Simulation summary

Calculations on Sc7Pt2Te2 (Imm2) with DFT (r2SCAN) yield a largest local moment of 0.12 Bohr magnetons, a Js of 0.03 T, an unsigned degree of spin polarisation at EF of 7 % and an energy advantage of parallel spin alignment over the best alternative arrangement of 7 meV per magnetic atom.

With DFT (r2SCAN), we obtain for Na₂CuFe₃O₈ (Pm) (remark: the magnetic order is undecided) a largest local moment of 3.79 Bohr magnetons, a Js of 0.00 T and an energy advantage of parallel spin alignment over the best alternative arrangement of -56 meV per magnetic atom.

With DFT (r2SCAN), we obtain for Mn₄NiSb₅ (P-6m2) a largest local moment of 3.88 Bohr magnetons, a Js of 0.85 T, an unsigned degree of spin polarisation at EF of 0.0 % and an energy advantage of parallel spin alignment over the best alternative arrangement of 5 meV per magnetic atom.

With r2SCAN+U, we obtain for Ni2CoCl6 (P-31m) a largest local moment of 2.67 Bohr magnetons, a Js of 0.00 T and an energy advantage of parallel spin alignment over the best alternative arrangement of 0.0 meV per magnetic atom.

Calculations on Mn2Fe5As4 (P4mm) with DFT (r2SCAN) yield a largest local moment of 3.81 Bohr magnetons, a Js of 0.00 T, an unsigned degree of spin polarisation at EF of 0.0 % and an energy advantage of parallel spin alignment over the best alternative arrangement of -53 meV per magnetic atom.

Calculations on MnV₃O₄ (I4/mmm) with r2SCAN+U (remark: the magnetic order is undecided) yield a largest local moment of 4.15 Bohr magnetons, a Js of 0.00 T and an energy advantage of parallel spin alignment over the best alternative arrangement of -248 meV per magnetic atom.

With r2SCAN+U, we obtain for NaCrF₄ (C2) a largest local moment of 2.32 Bohr magnetons, a Js of 0.00 T and an energy advantage of parallel spin alignment over the best alternative arrangement of -3 meV per magnetic atom.

With r2SCAN+U, we obtain for La₂AgFeO₆ (P2₁/c) a largest local moment of 3.71 Bohr magnetons, a Js of 0.27 T and an energy advantage of parallel spin alignment over the best alternative arrangement of 47 meV per magnetic atom.

With DFT (r2SCAN), we obtain for Mn₃Zn (Cmcm) a largest local moment of 3.80 Bohr magnetons, a Js of 0.76 T, an unsigned degree of spin polarisation at EF of 4 % and an energy advantage of parallel spin alignment over the best alternative arrangement of -132 meV per magnetic atom.

With r2SCAN+U, we obtain for Li₃Fe₃MoO₈ (R-3m) a largest local moment of 3.99 Bohr magnetons, a Js of 1.00 T and an energy advantage of parallel spin alignment over the best alternative arrangement of -74 meV per magnetic atom.

With r2SCAN+U, we obtain for K₂Tl₂Ni₃Cl₁₀ (C2/m) a largest local moment of 1.66 Bohr magnetons, a Js of 0.00 T and an energy advantage of parallel spin alignment over the best alternative arrangement of -35 meV per magnetic atom.

In the lab, Na2BaCoV2O8 (P-3m1) shows an ordered moment of 2.2 μB (for Co, 0.3 K, neutron powder diffraction). Calculations on Na2BaCoV2O8 (P-3) with r2SCAN+U (remark: the magnetic order is undecided) yield a largest local moment of 2.62 Bohr magnetons, a Js of 0.19 T and an energy advantage of parallel spin alignment over the best alternative arrangement of 0.0 meV per magnetic atom.

Calculations on La₃Yb₂Sb₃As (P6₃/mcm) with DFT (r2SCAN) yield a largest local moment of 0.03 Bohr magnetons, a Js of 0.02 T and an unsigned degree of spin polarisation at EF of 36 %.

Calculations on Sr3H5 (P63/mcm) with DFT (r2SCAN) yield a largest local moment of 0.04 Bohr magnetons, a Js of 0.08 T, an unsigned degree of spin polarisation at EF of 30 % and an energy advantage of parallel spin alignment over the best alternative arrangement of 6 meV per magnetic atom.

Calculations on NaFeS₂ (R-3m) with DFT (r2SCAN) yield a largest local moment of 3.79 Bohr magnetons, a Js of 0.00 T and an energy advantage of parallel spin alignment over the best alternative arrangement of -92 meV per magnetic atom.

With r2SCAN+U, we obtain for Mn₃(BO₃)₂ (Cc) a largest local moment of 4.14 Bohr magnetons, a Js of 0.00 T and an energy advantage of parallel spin alignment over the best alternative arrangement of -41 meV per magnetic atom.

With r2SCAN+U+rVV10, we obtain for Bi2MnAlO6 (Pc) (remark: the magnetic order is undecided) a largest local moment of 3.34 Bohr magnetons, a Js of 0.40 T and an energy advantage of parallel spin alignment over the best alternative arrangement of 0.0 meV per magnetic atom.

Calculations on Li₅Ni₈Al₅O₁₈ (Pm) with r2SCAN+U yield a largest local moment of 1.66 Bohr magnetons, a Js of 0.00 T and an energy advantage of parallel spin alignment over the best alternative arrangement of -107 meV per magnetic atom.

With r2SCAN+U, we obtain for LiV₄O₅ (Pm) (remark: the magnetic order is undecided) a largest local moment of 2.09 Bohr magnetons, a Js of 0.00 T, an unsigned degree of spin polarisation at EF of 0.0 % and an energy advantage of parallel spin alignment over the best alternative arrangement of -231.7 meV per magnetic atom.

Calculations on Mn₂Ir₂Al (P4/mmm) with DFT (r2SCAN) (remark: the magnetic order is undecided) yield a largest local moment of 3.89 Bohr magnetons, a Js of 0.04 T, an unsigned degree of spin polarisation at EF of 19 % and an energy advantage of parallel spin alignment over the best alternative arrangement of -195 meV per magnetic atom.

With r2SCAN+rVV10, we obtain for MnNi₆BeTe (Amm2) (remark: the magnetic order is undecided) a largest local moment of 3.55 Bohr magnetons, a Js of 0.63 T and an unsigned degree of spin polarisation at EF of 22 %.

Calculations on Ti₂Si (Fm-3m) with DFT-PBE yield a largest local moment of 0.15 Bohr magnetons, a Js of 0.09 T and an unsigned degree of spin polarisation at EF of 8 %.

Calculations on CaMnInO₄ (Imma) with r2SCAN+U+rVV10 yield a largest local moment of 3.44 Bohr magnetons, a Js of 0.00 T and an energy advantage of parallel spin alignment over the best alternative arrangement of -30 meV per magnetic atom.

With r2SCAN+rVV10, we obtain for RuOF3 (Cmc21) a largest local moment of 1.19 Bohr magnetons, a Js of 0.00 T and an energy advantage of parallel spin alignment over the best alternative arrangement of -239 meV per magnetic atom.

Calculations on Ba₃FeS₅ (I4/mcm) with r2SCAN+rVV10 yield a largest local moment of 3.19 Bohr magnetons, a Js of 0.20 T, an unsigned degree of spin polarisation at EF of 100 % and an energy advantage of parallel spin alignment over the best alternative arrangement of 46 meV per magnetic atom.

With DFT (r2SCAN), we obtain for Li₂TcCl₆ (P-31m) a largest local moment of 2.02 Bohr magnetons, a Js of 0.00 T and an energy advantage of parallel spin alignment over the best alternative arrangement of -18 meV per magnetic atom.

With DFT (r2SCAN), we obtain for YMn₂H₄ (I4₁/a) a largest local moment of 3.14 Bohr magnetons, a Js of 0.00 T, an unsigned degree of spin polarisation at EF of 0.0 % and an energy advantage of parallel spin alignment over the best alternative arrangement of -20 meV per magnetic atom.

Calculations on LiMgFeF6 (Pc) with r2SCAN+U yield a largest local moment of 4.04 Bohr magnetons, a Js of 0.00 T and an energy advantage of parallel spin alignment over the best alternative arrangement of -38 meV per magnetic atom.

Calculations on La₂NiCoO₆ (P2₁/c) with r2SCAN+U yield a largest local moment of 1.54 Bohr magnetons, a Js of 0.30 T and an energy advantage of parallel spin alignment over the best alternative arrangement of 48 meV per magnetic atom.

With DFT (r2SCAN), we obtain for Tl₂Fe₃Mo₂O₁₁ (C2) a largest local moment of 3.62 Bohr magnetons, a Js of 0.14 T, an unsigned degree of spin polarisation at EF of 97 % and an energy advantage of parallel spin alignment over the best alternative arrangement of -141.4 meV per magnetic atom.

With DFT (r2SCAN), we obtain for LiMg3Mn2H12 (P-4m2) a largest local moment of 1.15 Bohr magnetons, a Js of 0.25 T, an unsigned degree of spin polarisation at EF of 100 % and an energy advantage of parallel spin alignment over the best alternative arrangement of 12.3 meV per magnetic atom.

Calculations on Cs₃CoFeO₅ (Ama2) with r2SCAN+U yield a largest local moment of 3.49 Bohr magnetons, a Js of 0.00 T and an energy advantage of parallel spin alignment over the best alternative arrangement of -385 meV per magnetic atom.